Calculated properties

Sr2GeMnO6 in P-3m1, No. 164, at 4.5 GPa by DFT (PBE) (remark: not the ground state) -> magnetic moment 0.30 μB/atom
Ge4NF4Cl in Cm, No. 8 by DFT-LDA (remark: doubtful: it relaxed to a cell whose proportions differ from the given one's by over 8%) -> formation energy -1.55 eV/atom
alpha-tungsten trioxide in P4/nmm, No. 129 by DFT (PBE) -> lattice constant a 5.340 Å, lattice constant c 4.004 Å, density 6.743 g/cm³, mean distance to the nearest neighbour 1.829 Å, longest distance from W to its first shell of neighbours 1.907 Å [experiment: a = 5.25, c = 3.915 Å (tetragonal, above 700 °C); WO3 (P21/c): density 7.29 g/cm³ (298 K)]
TaN in P63mc by DFT (PBEsol) -> bulk modulus 265 GPa [experiment: TaN (P-6m2): bulk modulus 369 GPa (powder, synchrotron XRD in a diamond anvil cell to 41 GPa)]
In6Se5S in Cm, No. 8 by r²SCAN+rVV10 (remark: doubtful: it includes the strain energy of another functional's geometry) -> formation energy -0.66 eV/atom
Pd4SiGe3 in Pm, No. 6 by revPBE -> density of states within about 0.2 eV of the Fermi level 0.278 states/eV per atom
Hf3ZrO8 in Amm2, No. 38, +0.75% biaxial strain in the (010) plane by DFT (PBEsol) -> lattice constant a 3.588 Å, lattice constant b 7.079 Å, lattice constant c 10.36 Å, density 9.524 g/cm³, mean distance to the nearest neighbour 2.058 Å, shortest distance from Hf to its first shell of neighbours 2.051 Å
Ga8TeSe7 in P3m1, No. 156 by r²SCAN+rVV10 (remark: doubtful: it includes the strain energy of another functional's geometry) -> formation energy -0.62 eV/atom
RbLiTe2 in P6_3/mmc, No. 194, at 1.5 GPa by HSE06 hybrid DFT -> computed smallest direct gap 0.447 eV
Ge3Si5 in P3m1, No. 156, -1% biaxial strain in the (0001) plane by PBE+rVV10L -> volume 21.1 Å³/atom
CaOsO2Se in P4/mmm, No. 123 by SevenNet-0 (machine-learned potential) -> shear modulus (Hill average) 21.19 GPa, Young's modulus (Hill average) 60.24 GPa, elastic constant C11 247.2 GPa, elastic constant C12 217.7 GPa, elastic constant C13 66.03 GPa, elastic constant C33 123.8 GPa
YP in Fm-3m by optB86b-vdW -> density of states within about 0.2 eV of the Fermi level 0.108 states/eV per atom, shear modulus (Hill average) 62.04 GPa, Young's modulus (Hill average) 151.3 GPa, elastic constant C11 217.1 GPa, elastic constant C12 26.39 GPa, elastic constant C44 46.21 GPa
MoReP2 in P-3m1, No. 164, on the lattice of MoHfP2 by DFT (PBE) -> mean distance to the nearest neighbour 2.544 Å, mean distance from the Re site to its 6 nearest neighbours 2.535 Å
heazlewoodite (nickel subsulfide) by r2SCAN meta-GGA (remark: without LO-TO splitting) -> highest zone-center phonon 357 cm-1 [experiment: highest zone-centre phonon 351 cm⁻¹ (Raman)]
Ga2AlAsSb2 in P3m1, +1.5% biaxial strain in the (0001) plane, other dimensions held by SevenNet-l3i5 (machine-learned potential) -> lowest optical phonon at the zone centre (negative if imaginary) 43.34 cm⁻¹
Nb3TaSi8 in C222, No. 21 by DFT (PBE) -> volume 14.8 Å³/atom
TiNb2TaO8 in Pm, No. 6, +3.6% biaxial strain in the (010) plane by DFT (PBE) -> density of states within about 0.4 eV of the Fermi level 0.434 states/eV per atom, mean in-plane stress, positive in tension 9.638 GPa, spin polarisation near the Fermi level 5.13 %
RbCuInN2 in P-4m2, No. 115 by PET-OMat-S (machine-learned potential) -> formation energy 0.43 eV/atom
zinc-blende ZnSe in F-43m, +1% biaxial strain in the (001) plane by Stillinger-Weber (force field) -> energy relative to the unstrained cell 1.318 meV/atom, mean in-plane stress, positive in tension 0.937 GPa
TaNbO5 in Pm, No. 6 by rev-vdW-DF2 (remark: doubtful) -> electron effective mass 0.56 m_e
Hf2WTaO8 in Cmmm, No. 65, -2% biaxial strain in the (001) plane by DFT-LDA -> volume 11.5 Å³/atom
BiSbTe3, sheet by DFT-LDA -> electron affinity 4.55 eV
Al2PAs in Pmn2_1, No. 31, +1.6% biaxial strain in the (001) plane by DFT (PBEsol) -> energy relative to the unstrained cell 5.769 meV/atom, mean in-plane stress, positive in tension 2.662 GPa
Al2SeS in P-6m2, No. 187, -1.5% biaxial strain in the (0001) plane by r²SCAN+rVV10 -> volume 22.8 Å³/atom
SnGeSi2O8 in P3m1, No. 156 by r2SCAN meta-GGA (remark: doubtful) -> hole mass (harmonic mean over directions) 2.438 m_e
Bi6Se2Te7 in C2/m, No. 12 by HSE06 hybrid DFT -> computed band gap 0.90 eV
Br2Cl3F3 in Cm, No. 8 by PET-MAD-S 1.6+D3(BJ) (machine-learned potential) (remark: without LO-TO splitting) -> highest zone-center phonon 547 cm-1
cubic perovskite lead titanate by GW (G0W0 from LDA) -> computed band gap 2.81 eV
NiAgCu2 in I-4m2, No. 119, +2.4% uniaxial strain along [110], other dimensions held by PET-MAD-S 1.6 (machine-learned potential) -> energy relative to the unstrained cell 4.753 meV/atom, uniaxial stress, positive in tension 4.935 GPa
rutile tin dioxide in P4_2/mnm, No. 136, at 8 GPa by DFT-LDA -> hole mass (harmonic mean over directions) 1.335 m_e
Hf2Ti2NbN5 in Cm, No. 8, +2% uniaxial strain along [001], other dimensions held by DFT (PBEsol) -> mean distance to the nearest neighbour 2.154 Å, shortest distance from N to its first shell of neighbours 2.091 Å, longest distance from N to its first shell of neighbours 2.338 Å
NbZrSi2O8 in I-4m2, No. 119 by DFT-LDA (remark: doubtful: it includes the strain energy of another functional's geometry) -> formation energy -3.23 eV/atom